First-principles data

Boltzmann equation in PET-MAD, on a structure that the potential relaxed and DFT didn't predicts that KYHf2N4 (R-3m) (temperature: 300) has a wave-like tunneling fraction of κ_L at 300 K from the Boltzmann transport equation with a machine learning potential of 2.32 %, a 4-phonon scattering normalised by total scattering for heat-transporting modes at 300 K (phonon Boltzmann equation, MLFF) of 10.1 %, a phonon mean free path at 50% cumulative lattice thermal conductivity at 300 K (BTE, machine-learning potential) of 20.7 nm, a BTE-calculated a-axis lattice thermal conductivity κ_L at T = 300 K using a machine learning potential (MLP) of 13.74 W/(m K), a κ_L along b at 300 K (BTE, MLIP) of 13.74 W/(m K) and a lattice thermal conductivity along the c axis at 300 K (BTE, MLIP) of 3.15 W/(m K).
Boltzmann equation in PET-MAD, on a structure that the potential relaxed and DFT didn't gives calcium metagermanate (Pnma, orthorhombic) (temperature: 300, grain: 20) a wave-like tunneling fraction of κ_L at 300 K from the Boltzmann transport equation with a machine learning potential of 10.08 %, a 4-phonon scattering normalised by total scattering for heat-transporting modes at 300 K (phonon Boltzmann equation, MLFF) of 6.5 %, a phonon mean free path at 50% cumulative lattice thermal conductivity at 300 K (BTE, machine-learning potential) of 23.9 nm, a BTE-calculated a-axis lattice thermal conductivity κ_L at T = 300 K using a machine learning potential (MLP) of 7.99 W/(m K), a κ_L along b at 300 K (BTE, MLIP) of 8.69 W/(m K) and a lattice thermal conductivity along the c axis at 300 K (BTE, MLIP) of 9.37 W/(m K).
Boltzmann equation in PET-MAD, on a structure that the potential relaxed and DFT didn't predicts that Ga2CaGeN4 (Pmn2_1, orthorhombic) (temperature: 300) has a wave-like tunneling fraction of κ_L at 300 K from the Boltzmann transport equation with a machine learning potential of 0.94 %, a 4-phonon scattering normalised by total scattering for heat-transporting modes at 300 K (phonon Boltzmann equation, MLFF) of 4.2 %, a phonon mean free path at 50% cumulative lattice thermal conductivity at 300 K (BTE, machine-learning potential) of 127.7 nm, a BTE-calculated a-axis lattice thermal conductivity κ_L at T = 300 K using a machine learning potential (MLP) of 26.24 W/(m K), a κ_L along b at 300 K (BTE, MLIP) of 19.99 W/(m K) and a lattice thermal conductivity along the c axis at 300 K (BTE, MLIP) of 30.97 W/(m K).
Boltzmann equation in PET-MAD, on a structure that the potential relaxed and DFT didn't gives CoNaGeO4 (Pmmn, orthorhombic) (temperature: 300) a wave-like tunneling fraction of κ_L at 300 K from the Boltzmann transport equation with a machine learning potential of 3.19 %, a 4-phonon scattering normalised by total scattering for heat-transporting modes at 300 K (phonon Boltzmann equation, MLFF) of 8.2 %, a phonon mean free path at 50% cumulative lattice thermal conductivity at 300 K (BTE, machine-learning potential) of 24.9 nm, a BTE-calculated a-axis lattice thermal conductivity κ_L at T = 300 K using a machine learning potential (MLP) of 3.32 W/(m K), a κ_L along b at 300 K (BTE, MLIP) of 16.48 W/(m K) and a lattice thermal conductivity along the c axis at 300 K (BTE, MLIP) of 17.92 W/(m K).
Boltzmann equation in PET-MAD, on a structure that the potential relaxed and DFT didn't gives Mg4LiBN4 (P4/mmm, tetragonal) (temperature: 300, grain: 20) a wave-like tunneling fraction of κ_L at 300 K from the Boltzmann transport equation with a machine learning potential of 1.07 %, a 4-phonon scattering normalised by total scattering for heat-transporting modes at 300 K (phonon Boltzmann equation, MLFF) of 7.1 %, a phonon mean free path at 50% cumulative lattice thermal conductivity at 300 K (BTE, machine-learning potential) of 91.8 nm, a BTE-calculated a-axis lattice thermal conductivity κ_L at T = 300 K using a machine learning potential (MLP) of 34.52 W/(m K), a κ_L along b at 300 K (BTE, MLIP) of 34.52 W/(m K) and a lattice thermal conductivity along the c axis at 300 K (BTE, MLIP) of 20.28 W/(m K).
Boltzmann equation in PET-MAD, on a structure that the potential relaxed and DFT didn't gives Cu3YO3 (Im-3, cubic) (temperature: 300) a wave-like tunneling fraction of κ_L at 300 K from the Boltzmann transport equation with a machine learning potential of 15.11 %, a 4-phonon scattering normalised by total scattering for heat-transporting modes at 300 K (phonon Boltzmann equation, MLFF) of 8.7 %, a phonon mean free path at 50% cumulative lattice thermal conductivity at 300 K (BTE, machine-learning potential) of 19.8 nm, a BTE-calculated a-axis lattice thermal conductivity κ_L at T = 300 K using a machine learning potential (MLP) of 2.34 W/(m K), a κ_L along b at 300 K (BTE, MLIP) of 2.34 W/(m K) and a lattice thermal conductivity along the c axis at 300 K (BTE, MLIP) of 2.34 W/(m K).
Boltzmann equation in PET-MAD, on a structure that the potential relaxed and DFT didn't predicts that MoMgBa2O6 (Fm-3m, cubic) (temperature: 300) has a wave-like tunneling fraction of κ_L at 300 K from the Boltzmann transport equation with a machine learning potential of 4.09 %, a 4-phonon scattering normalised by total scattering for heat-transporting modes at 300 K (phonon Boltzmann equation, MLFF) of 4.7 %, a phonon mean free path at 50% cumulative lattice thermal conductivity at 300 K (BTE, machine-learning potential) of 29.4 nm, a BTE-calculated a-axis lattice thermal conductivity κ_L at T = 300 K using a machine learning potential (MLP) of 7.41 W/(m K), a κ_L along b at 300 K (BTE, MLIP) of 7.41 W/(m K) and a lattice thermal conductivity along the c axis at 300 K (BTE, MLIP) of 7.41 W/(m K).
Boltzmann equation in PET-MAD, on a structure that the potential relaxed and DFT didn't gives ZnCoFeWTiAs3 (R3m, rhombohedral) (temperature: 300) a wave-like tunneling fraction of κ_L at 300 K from the Boltzmann transport equation with a machine learning potential of 1.37 %, a 4-phonon scattering normalised by total scattering for heat-transporting modes at 300 K (phonon Boltzmann equation, MLFF) of 3.9 %, a phonon mean free path at 50% cumulative lattice thermal conductivity at 300 K (BTE, machine-learning potential) of 61.2 nm, a BTE-calculated a-axis lattice thermal conductivity κ_L at T = 300 K using a machine learning potential (MLP) of 9.54 W/(m K), a κ_L along b at 300 K (BTE, MLIP) of 9.54 W/(m K) and a lattice thermal conductivity along the c axis at 300 K (BTE, MLIP) of 4.65 W/(m K).
Boltzmann equation in PET-MAD, on a structure that the potential relaxed and DFT didn't gives VAgTeO6 (Pna2_1, orthorhombic) (temperature: 300) a wave-like tunneling fraction of κ_L at 300 K from the Boltzmann transport equation with a machine learning potential of 31.67 %, a 4-phonon scattering normalised by total scattering for heat-transporting modes at 300 K (phonon Boltzmann equation, MLFF) of 10.0 %, a phonon mean free path at 50% cumulative lattice thermal conductivity at 300 K (BTE, machine-learning potential) of 4.1 nm, a BTE-calculated a-axis lattice thermal conductivity κ_L at T = 300 K using a machine learning potential (MLP) of 2.04 W/(m K), a κ_L along b at 300 K (BTE, MLIP) of 1.92 W/(m K) and a lattice thermal conductivity along the c axis at 300 K (BTE, MLIP) of 3.23 W/(m K).
Boltzmann equation in PET-OMat, on a structure that the potential relaxed and DFT didn't gives Co2NiAs2O8 (C2/m, monoclinic) (temperature: 300) a wave-like tunneling fraction of κ_L at 300 K from the Boltzmann transport equation with a machine learning potential of 3.89 %, a 4-phonon scattering normalised by total scattering for heat-transporting modes at 300 K (phonon Boltzmann equation, MLFF) of 3.8 %, a phonon mean free path at 50% cumulative lattice thermal conductivity at 300 K (BTE, machine-learning potential) of 38.4 nm, a BTE-calculated a-axis lattice thermal conductivity κ_L at T = 300 K using a machine learning potential (MLP) of 8.17 W/(m K), a κ_L along b at 300 K (BTE, MLIP) of 8.15 W/(m K) and a lattice thermal conductivity along the c axis at 300 K (BTE, MLIP) of 8.85 W/(m K).
Boltzmann equation in PET-MAD, on a structure that the potential relaxed and DFT didn't gives CuBS2 (I-42d) (temperature: 300) a wave-like tunneling fraction of κ_L at 300 K from the Boltzmann transport equation with a machine learning potential of 2.44 %, a 4-phonon scattering normalised by total scattering for heat-transporting modes at 300 K (phonon Boltzmann equation, MLFF) of 10.8 %, a phonon mean free path at 50% cumulative lattice thermal conductivity at 300 K (BTE, machine-learning potential) of 164.4 nm, a BTE-calculated a-axis lattice thermal conductivity κ_L at T = 300 K using a machine learning potential (MLP) of 9.79 W/(m K), a κ_L along b at 300 K (BTE, MLIP) of 9.79 W/(m K) and a lattice thermal conductivity along the c axis at 300 K (BTE, MLIP) of 11.58 W/(m K).
Boltzmann equation in PET-MAD, on a structure that the potential relaxed and DFT didn't gives lanthanum vanadate (I4_1/amd, tetragonal) (temperature: 300) a wave-like tunneling fraction of κ_L at 300 K from the Boltzmann transport equation with a machine learning potential of 4.48 %, a 4-phonon scattering normalised by total scattering for heat-transporting modes at 300 K (phonon Boltzmann equation, MLFF) of 12.1 %, a phonon mean free path at 50% cumulative lattice thermal conductivity at 300 K (BTE, machine-learning potential) of 29.8 nm, a BTE-calculated a-axis lattice thermal conductivity κ_L at T = 300 K using a machine learning potential (MLP) of 5.78 W/(m K), a κ_L along b at 300 K (BTE, MLIP) of 5.78 W/(m K) and a lattice thermal conductivity along the c axis at 300 K (BTE, MLIP) of 10.22 W/(m K).
Boltzmann equation in PET-MAD, on a structure that the potential relaxed and DFT didn't gives Co2VTaNaSb3 (P3m1, trigonal) (temperature: 300) a wave-like tunneling fraction of κ_L at 300 K from the Boltzmann transport equation with a machine learning potential of 2.61 %, a 4-phonon scattering normalised by total scattering for heat-transporting modes at 300 K (phonon Boltzmann equation, MLFF) of 7.3 %, a phonon mean free path at 50% cumulative lattice thermal conductivity at 300 K (BTE, machine-learning potential) of 20.5 nm, a BTE-calculated a-axis lattice thermal conductivity κ_L at T = 300 K using a machine learning potential (MLP) of 4.95 W/(m K), a κ_L along b at 300 K (BTE, MLIP) of 4.95 W/(m K) and a lattice thermal conductivity along the c axis at 300 K (BTE, MLIP) of 0.71 W/(m K).
Boltzmann equation in PET-MAD, on a structure that the potential relaxed and DFT didn't gives BaNaI2Br (Pnma, orthorhombic) (temperature: 300) a wave-like tunneling fraction of κ_L at 300 K from the Boltzmann transport equation with a machine learning potential of 22.00 %, a 4-phonon scattering normalised by total scattering for heat-transporting modes at 300 K (phonon Boltzmann equation, MLFF) of 12.0 %, a phonon mean free path at 50% cumulative lattice thermal conductivity at 300 K (BTE, machine-learning potential) of 9.6 nm, a BTE-calculated a-axis lattice thermal conductivity κ_L at T = 300 K using a machine learning potential (MLP) of 0.58 W/(m K), a κ_L along b at 300 K (BTE, MLIP) of 0.60 W/(m K) and a lattice thermal conductivity along the c axis at 300 K (BTE, MLIP) of 0.48 W/(m K).
Boltzmann equation in PET-MAD, on a structure that the potential relaxed and DFT didn't predicts that O3-lithium cobalt oxide (temperature: 300) has a wave-like tunneling fraction of κ_L at 300 K from the Boltzmann transport equation with a machine learning potential of 1.00 %, a 4-phonon scattering normalised by total scattering for heat-transporting modes at 300 K (phonon Boltzmann equation, MLFF) of 16.0 %, a phonon mean free path at 50% cumulative lattice thermal conductivity at 300 K (BTE, machine-learning potential) of 21.8 nm, a BTE-calculated a-axis lattice thermal conductivity κ_L at T = 300 K using a machine learning potential (MLP) of 31.54 W/(m K), a κ_L along b at 300 K (BTE, MLIP) of 31.54 W/(m K) and a lattice thermal conductivity along the c axis at 300 K (BTE, MLIP) of 6.81 W/(m K). In experiments on it, the thermal conductivity is 4 W/(m K) (polycrystal, 280 K, steady-state).
Boltzmann equation in PET-MAD, on a structure that the potential relaxed and DFT didn't gives CdSbAs (Pna2_1, orthorhombic) (temperature: 300) a wave-like tunneling fraction of κ_L at 300 K from the Boltzmann transport equation with a machine learning potential of 2.46 %, a 4-phonon scattering normalised by total scattering for heat-transporting modes at 300 K (phonon Boltzmann equation, MLFF) of 12.9 %, a phonon mean free path at 50% cumulative lattice thermal conductivity at 300 K (BTE, machine-learning potential) of 116.2 nm, a BTE-calculated a-axis lattice thermal conductivity κ_L at T = 300 K using a machine learning potential (MLP) of 2.44 W/(m K), a κ_L along b at 300 K (BTE, MLIP) of 2.39 W/(m K) and a lattice thermal conductivity along the c axis at 300 K (BTE, MLIP) of 2.79 W/(m K).
Boltzmann equation in PET-MAD, on a structure that the potential relaxed and DFT didn't gives MgNa2Si (P6_3/mmc, hexagonal) (temperature: 300) a wave-like tunneling fraction of κ_L at 300 K from the Boltzmann transport equation with a machine learning potential of 6.22 %, a 4-phonon scattering normalised by total scattering for heat-transporting modes at 300 K (phonon Boltzmann equation, MLFF) of 8.8 %, a phonon mean free path at 50% cumulative lattice thermal conductivity at 300 K (BTE, machine-learning potential) of 19.9 nm, a BTE-calculated a-axis lattice thermal conductivity κ_L at T = 300 K using a machine learning potential (MLP) of 4.21 W/(m K), a κ_L along b at 300 K (BTE, MLIP) of 4.21 W/(m K) and a lattice thermal conductivity along the c axis at 300 K (BTE, MLIP) of 3.14 W/(m K).
Boltzmann equation in PET-MAD, on a structure that the potential relaxed and DFT didn't gives Cu2ZnGeSe4 (I-4) (temperature: 300) a wave-like tunneling fraction of κ_L at 300 K from the Boltzmann transport equation with a machine learning potential of 2.30 %, a 4-phonon scattering normalised by total scattering for heat-transporting modes at 300 K (phonon Boltzmann equation, MLFF) of 14.7 %, a phonon mean free path at 50% cumulative lattice thermal conductivity at 300 K (BTE, machine-learning potential) of 150.2 nm, a BTE-calculated a-axis lattice thermal conductivity κ_L at T = 300 K using a machine learning potential (MLP) of 5.22 W/(m K), a κ_L along b at 300 K (BTE, MLIP) of 5.22 W/(m K) and a lattice thermal conductivity along the c axis at 300 K (BTE, MLIP) of 5.68 W/(m K). In the lab, Cu2ZnGeSe4 (phase not stated) shows a thermal conductivity of 3.21 W/(m K) (300 K).
Boltzmann equation in PET-MAD, on a structure that the potential relaxed and DFT didn't predicts that lanthanum gallium garnet (Ia-3d, cubic) (temperature: 300) has a wave-like tunneling fraction of κ_L at 300 K from the Boltzmann transport equation with a machine learning potential of 11.40 %, a 4-phonon scattering normalised by total scattering for heat-transporting modes at 300 K (phonon Boltzmann equation, MLFF) of 3.2 %, a phonon mean free path at 50% cumulative lattice thermal conductivity at 300 K (BTE, machine-learning potential) of 198.8 nm, a BTE-calculated a-axis lattice thermal conductivity κ_L at T = 300 K using a machine learning potential (MLP) of 6.72 W/(m K), a κ_L along b at 300 K (BTE, MLIP) of 6.72 W/(m K) and a lattice thermal conductivity along the c axis at 300 K (BTE, MLIP) of 6.72 W/(m K).
Boltzmann equation in PET-MAD, on a structure that the potential relaxed and DFT didn't gives BaLaCuTe3 (Pnma) (temperature: 300) a wave-like tunneling fraction of κ_L at 300 K from the Boltzmann transport equation with a machine learning potential of 15.22 %, a 4-phonon scattering normalised by total scattering for heat-transporting modes at 300 K (phonon Boltzmann equation, MLFF) of 9.2 %, a phonon mean free path at 50% cumulative lattice thermal conductivity at 300 K (BTE, machine-learning potential) of 12.5 nm, a BTE-calculated a-axis lattice thermal conductivity κ_L at T = 300 K using a machine learning potential (MLP) of 0.77 W/(m K), a κ_L along b at 300 K (BTE, MLIP) of 1.53 W/(m K) and a lattice thermal conductivity along the c axis at 300 K (BTE, MLIP) of 0.60 W/(m K).
Boltzmann equation in PET-OMat, on a structure that the potential relaxed and DFT didn't gives Ir2Sm5O12 (I4_1/a, tetragonal) (temperature: 300) a wave-like tunneling fraction of κ_L at 300 K from the Boltzmann transport equation with a machine learning potential of 64.27 %, a 4-phonon scattering normalised by total scattering for heat-transporting modes at 300 K (phonon Boltzmann equation, MLFF) of 10.5 %, a phonon mean free path at 50% cumulative lattice thermal conductivity at 300 K (BTE, machine-learning potential) of 6.7 nm, a BTE-calculated a-axis lattice thermal conductivity κ_L at T = 300 K using a machine learning potential (MLP) of 0.91 W/(m K), a κ_L along b at 300 K (BTE, MLIP) of 0.91 W/(m K) and a lattice thermal conductivity along the c axis at 300 K (BTE, MLIP) of 0.85 W/(m K).
Boltzmann equation in PET-MAD, on a structure that the potential relaxed and DFT didn't gives CuLuSe2 (P3m1, trigonal) (temperature: 300) a wave-like tunneling fraction of κ_L at 300 K from the Boltzmann transport equation with a machine learning potential of 2.54 %, a 4-phonon scattering normalised by total scattering for heat-transporting modes at 300 K (phonon Boltzmann equation, MLFF) of 11.8 %, a phonon mean free path at 50% cumulative lattice thermal conductivity at 300 K (BTE, machine-learning potential) of 62.1 nm, a BTE-calculated a-axis lattice thermal conductivity κ_L at T = 300 K using a machine learning potential (MLP) of 3.98 W/(m K), a κ_L along b at 300 K (BTE, MLIP) of 3.98 W/(m K) and a lattice thermal conductivity along the c axis at 300 K (BTE, MLIP) of 2.70 W/(m K).
Boltzmann equation in PET-MAD, on a structure that the potential relaxed and DFT didn't predicts that TaGaZn2N4 (I-42m, tetragonal) (temperature: 300) has a wave-like tunneling fraction of κ_L at 300 K from the Boltzmann transport equation with a machine learning potential of 0.23 %, a 4-phonon scattering normalised by total scattering for heat-transporting modes at 300 K (phonon Boltzmann equation, MLFF) of 4.4 %, a phonon mean free path at 50% cumulative lattice thermal conductivity at 300 K (BTE, machine-learning potential) of 217.9 nm, a BTE-calculated a-axis lattice thermal conductivity κ_L at T = 300 K using a machine learning potential (MLP) of 60.22 W/(m K), a κ_L along b at 300 K (BTE, MLIP) of 60.22 W/(m K) and a lattice thermal conductivity along the c axis at 300 K (BTE, MLIP) of 50.85 W/(m K).
Boltzmann equation in PET-MAD, on a structure that the potential relaxed and DFT didn't gives BeGa2O4 (P21/m) (temperature: 300) a wave-like tunneling fraction of κ_L at 300 K from the Boltzmann transport equation with a machine learning potential of 1.39 %, a 4-phonon scattering normalised by total scattering for heat-transporting modes at 300 K (phonon Boltzmann equation, MLFF) of 8.4 %, a phonon mean free path at 50% cumulative lattice thermal conductivity at 300 K (BTE, machine-learning potential) of 36.4 nm, a BTE-calculated a-axis lattice thermal conductivity κ_L at T = 300 K using a machine learning potential (MLP) of 13.71 W/(m K), a κ_L along b at 300 K (BTE, MLIP) of 32.15 W/(m K) and a lattice thermal conductivity along the c axis at 300 K (BTE, MLIP) of 12.44 W/(m K).